{"compound": "Pt2In3", "space_group": "P-3m1", "method": "r2SCAN meta-GGA", "volume [Å³ per atom]": 20.1}
{"compound": "KBe2F5", "space_group": "I41", "method": "r2SCAN+rVV10", "formation energy [eV per atom]": -3.43}
{"compound": "NaPd₂InO₆", "space_group": "Cmcm", "method": "r2SCAN meta-GGA", "volume [Å³ per atom]": 14.2}
{"compound": "LaPt₄Cd", "space_group": "F4̄3m", "system": "compare: mixture", "method": "PBEsol against the same mixture", "energy in PBEsol above the mixture of its competing phases [meV per atom]": -62}
{"compound": "SiP", "space_group": "R-3m", "method": "r2SCAN+rVV10", "volume [Å³ per atom]": 20.5, "lab value": "SiP (Cmc21): volume = 20.64 Å³/atom (293 K, diffraction)"}
{"compound": "TlNiCl₃", "space_group": "P6₃/mmc", "method": "r2SCAN+U", "formation energy [eV per atom]": -1.11}
{"compound": "NaCu2GeO4", "space_group": "I-42m", "method": "r2SCAN meta-GGA", "formation energy [eV per atom]": -1.32}
{"compound": "LiMg₂InTe₄", "space_group": "I4̄", "method": "r2SCAN+rVV10", "formation energy [eV per atom]": -0.88}
{"compound": "double perovskite Ca₂FeReO₆", "method": "DFT (PBE)", "volume [Å³ per atom]": 11.7}
{"compound": "CsRuO₃", "space_group": "P6̄m2", "method": "r2SCAN meta-GGA", "density [g/cm³]": 5.20, "energy above competing phases [meV/atom]": 4, "cohesive energy [eV/atom]": 4.50}
{"compound": "As₄S₄·2H₂O", "space_group": "P1", "method": "r2SCAN+D4", "volume [Å³ per atom]": 18.7}
{"compound": "Cs₂LiVI₆", "space_group": "P3̄m1", "method": "r2SCAN+rVV10", "remark": "the magnetic order is undecided", "largest atomic moment [μB]": 1.95, "magnetisation [T]": 0.00}